DFT results

| formula | symmetry | system | experimental value | theory | remark | result |
|---|---|---|---|---|---|---|
| InN | P63/mmc, #194 | - | InN (P63mc): density 6.81 g/cm³ (298 K) | DFT-LDA | - | density ρ 8.475 g cm⁻³; average distance from each atom to its closest neighbor 2.330 Å; unit cell dimension a 3.229 Å; unit-cell parameter c 5.592 Å; average distance from the In site to its 6 nearest neighbors 2.330 Å |
| Ga4AlP5 | I-4, #82 | - | - | GGA-PBE | - | density ρ 3.669 g cm⁻³; average distance from each atom to its closest neighbor 2.381 Å; unit cell dimension a 8.704 Å; unit-cell parameter c 5.505 Å; average distance from the P site to its 4 nearest neighbors 2.384 Å |
| B2 PdIn | - | - | - | GGA-PBEsol | doubtful | density ρ 10.72 g cm⁻³ |
| AlGa2As3 | Imm2, #44 | - | - | GGA-PBE | - | density ρ 4.579 g cm⁻³; average distance from each atom to its closest neighbor 2.482 Å; unit cell dimension a 4.060 Å; b-axis lattice constant 12.18 Å; unit-cell parameter c 5.738 Å; average distance from the Al site to its 4 nearest neighbors 2.480 Å |
| Pb4Se3Te | P4mm, #99 | - | - | rev-vdW-DF2 | - | density ρ 8.050 g cm⁻³; average distance from each atom to its closest neighbor 3.050 Å; unit cell dimension a 4.426 Å; unit-cell parameter c 12.57 Å; average distance from the Pb site to its 3 nearest neighbors 3.102 Å |
| Zr2GeSiTe8 | Pmmm | - | - | GGA-PBEsol | - | density ρ 5.923 g cm⁻³; average distance from each atom to its closest neighbor 2.771 Å; unit cell dimension a 3.909 Å; b-axis lattice constant 9.658 Å; unit-cell parameter c 9.684 Å; average distance from the Te site to its first coordination shell 2.803 Å |
| SiGe | P63/mmc, #194 | - | - | GGA-PBEsol | - | density ρ 4.714 g cm⁻³; average distance from each atom to its closest neighbor 2.610 Å; unit cell dimension a 3.759 Å; unit-cell parameter c 5.799 Å; closest interatomic contact involving silicon 2.610 Å |
| MoAg | Pmma, #51 | - | - | GGA-PBEsol | - | density ρ 10.72 g cm⁻³; average distance from each atom to its closest neighbor 2.661 Å; unit cell dimension a 4.587 Å; b-axis lattice constant 2.661 Å; unit-cell parameter c 5.176 Å; average distance from the Ag site to its 12 nearest neighbors 2.833 Å |
| beta-AlCo | - | - | density 6.04 g/cm³, a = 2.86 Å | GGA-PBE | - | density ρ 6.152 g cm⁻³; average distance from each atom to its closest neighbor 2.470 Å; unit cell dimension a 2.852 Å; average distance from the Co site to its 8 nearest neighbors 2.470 Å |
| B3PAsSb | Cm, #8 | - | - | GGA-PBEsol | - | density ρ 5.105 g cm⁻³; average distance from each atom to its closest neighbor 2.022 Å; unit cell dimension a 11.33 Å; b-axis lattice constant 3.411 Å; unit-cell parameter c 4.843 Å; lattice parameter β (conventional cell) 115.3 deg |
| NbPdGe | P4/nmm, #129 | - | - | r²SCAN | - | density ρ 9.011 g cm⁻³; average distance from each atom to its closest neighbor 2.604 Å; unit cell dimension a 3.836 Å; unit-cell parameter c 6.813 Å; average distance from the Nb site to its 12 nearest neighbors 2.816 Å |
| TiMoC2 | P4/mmm, #123 | - | - | GGA-PBEsol | - | density ρ 6.992 g cm⁻³; average distance from each atom to its closest neighbor 2.143 Å; unit cell dimension a 3.049 Å; unit-cell parameter c 4.287 Å; average distance from the Ti site to its 6 nearest neighbors 2.152 Å |
| CoCuIn2 | P4/mmm | - | - | GGA-PBEsol | not the ground state | density ρ 9.451 g cm⁻³; average distance from each atom to its closest neighbor 2.699 Å; unit cell dimension a 3.112 Å; unit-cell parameter c 6.388 Å; average distance from the In site to its 14 nearest neighbors 2.899 Å |
| Ba4PbHf5O15 | P4/mmm, #123 | - | - | r²SCAN | - | density ρ 8.748 g cm⁻³; average distance from each atom to its closest neighbor 2.246 Å; unit cell dimension a 4.155 Å; unit-cell parameter c 20.77 Å; average distance from the Hf site to its 6 nearest neighbors 2.077 Å |
| hexagonal GaS | - | - | density 3.86 g/cm³ (298 K), a = 3.585, c = 15.5 Å (hP8) | rev-vdW-DF2 | - | density ρ 3.874 g cm⁻³; average distance from each atom to its closest neighbor 2.348 Å; unit cell dimension a 3.602 Å; unit-cell parameter c 15.53 Å; average distance from the S site to its 3 nearest neighbors 2.348 Å |
| ZnSe | P4/nmm, #129 | - | ZnSe (F-43m): density 5.27 g/cm³ (Irtran 4) | PBE+D3(BJ) | - | density ρ 5.604 g cm⁻³; average distance from each atom to its closest neighbor 2.514 Å; unit cell dimension a 4.064 Å; unit-cell parameter c 5.180 Å; closest interatomic contact involving zinc 2.514 Å |
| NaPb2Se6I | Fm-3m, #225 | - | - | GGA-PBE | - | density ρ 5.788 g cm⁻³; average distance from each atom to its closest neighbor 2.868 Å; unit cell dimension a 10.60 Å; average distance from the Se site to its first coordination shell 2.647 Å |
| CdPbS2 | P3m1 | - | - | GGA-PBE | - | density ρ 5.188 g cm⁻³; average distance from each atom to its closest neighbor 2.640 Å; unit cell dimension a 4.253 Å; unit-cell parameter c 7.840 Å; average distance from the Pb site to its 4 nearest neighbors 2.873 Å |
| Pb4Mg4S7Se | Cm, #8 | - | - | GGA-PBEsol | - | density ρ 4.749 g cm⁻³; average distance from each atom to its closest neighbor 2.566 Å; unit cell dimension a 16.55 Å; b-axis lattice constant 8.641 Å; unit-cell parameter c 6.011 Å; lattice parameter β (conventional cell) 90.20 deg |
| CaAu2ZrS4 | Pc, #7 | - | - | GGA-PBEsol | - | density ρ 6.157 g cm⁻³; average distance from each atom to its closest neighbor 2.393 Å; unit cell dimension a 6.991 Å; b-axis lattice constant 7.953 Å; unit-cell parameter c 6.424 Å; lattice parameter β (conventional cell) 99.27 deg |
| Ta2HfC3 | I4/mmm, #139 | - | - | GGA-PBEsol | - | density ρ 14.09 g cm⁻³; average distance from each atom to its closest neighbor 2.228 Å; unit cell dimension a 3.177 Å; unit-cell parameter c 13.46 Å; average distance from the Hf site to its 6 nearest neighbors 2.255 Å |
| Mg2GeZnO4 | P4mm, #99 | - | - | GGA-PBEsol | - | density ρ 4.644 g cm⁻³; average distance from each atom to its closest neighbor 2.080 Å; unit cell dimension a 2.977 Å; unit-cell parameter c 10.11 Å; average distance from the Ge site to its 6 nearest neighbors 2.332 Å |
| Ti2NbGe6 | C222 | - | - | GGA-PBE | - | density ρ 7.109 g cm⁻³; average distance from each atom to its closest neighbor 2.679 Å; unit cell dimension a 4.973 Å; b-axis lattice constant 8.602 Å; unit-cell parameter c 6.819 Å; average distance from the Ti site to its 10 nearest neighbors 2.794 Å |
| NbWCN | Fdd2, #43 | - | - | DFT-LDA | - | density ρ 12.17 g cm⁻³; average distance from each atom to its closest neighbor 2.169 Å; unit cell dimension a 5.794 Å; b-axis lattice constant 11.31 Å; unit-cell parameter c 10.09 Å |
| GeGa2Te4 | I-4m2, #119 | - | - | GGA-PBEsol | - | density ρ 6.469 g cm⁻³; average distance from each atom to its closest neighbor 2.793 Å; unit cell dimension a 5.738 Å; unit-cell parameter c 11.27 Å; average distance from the Ga site to its 6 nearest neighbors 2.841 Å |
| HfNbN2 | P-6m2 | - | - | GGA-PBEsol | - | density ρ 11.21 g cm⁻³; average distance from each atom to its closest neighbor 2.230 Å; unit cell dimension a 2.990 Å; unit-cell parameter c 5.726 Å; average distance from the Nb site to its 6 nearest neighbors 2.217 Å |
| TiBiSc2O6 | R3, #146 | - | - | GGA-PBEsol | - | density ρ 5.975 g cm⁻³; average distance from each atom to its closest neighbor 2.038 Å; unit cell dimension a 5.454 Å; unit-cell parameter c 14.33 Å; average distance from the Sc site to its 6 nearest neighbors 2.131 Å |
| Ga2NSb | P3m1, #156 | at 5 GPa | - | GGA-PBEsol | - | density ρ 6.665 g cm⁻³; average distance from each atom to its closest neighbor 2.120 Å; average distance from the Sb site to its 4 nearest neighbors 2.994 Å |
| Ba2HfPbO6 | P4/mmm, #123 | - | - | GGA-PBEsol | - | density ρ 8.402 g cm⁻³; average distance from each atom to its closest neighbor 2.252 Å; unit cell dimension a 5.950 Å; unit-cell parameter c 4.222 Å; average distance from the Hf site to its 6 nearest neighbors 2.069 Å |
| MoWS4 | P-6m2, #187 | - | - | PBE+D3(BJ) | - | density ρ 6.513 g cm⁻³; average distance from each atom to its closest neighbor 2.403 Å; unit cell dimension a 3.151 Å; unit-cell parameter c 12.10 Å; average distance from the W site to its 6 nearest neighbors 2.407 Å |
| Hf3ZrSe8 | P-4m2, #115 | - | - | GGA-PBEsol | - | density ρ 7.538 g cm⁻³; average distance from each atom to its closest neighbor 2.659 Å; unit cell dimension a 4.570 Å; unit-cell parameter c 13.28 Å; average distance from the Se site to its 2 nearest neighbors 2.660 Å |
| NiAg3 | Cmmm | - | - | GGA-PBE | - | density ρ 9.892 g cm⁻³; average distance from each atom to its closest neighbor 2.821 Å; unit cell dimension a 5.685 Å; b-axis lattice constant 7.891 Å; unit-cell parameter c 2.861 Å; average distance from the Ni site to its 12 nearest neighbors 2.831 Å |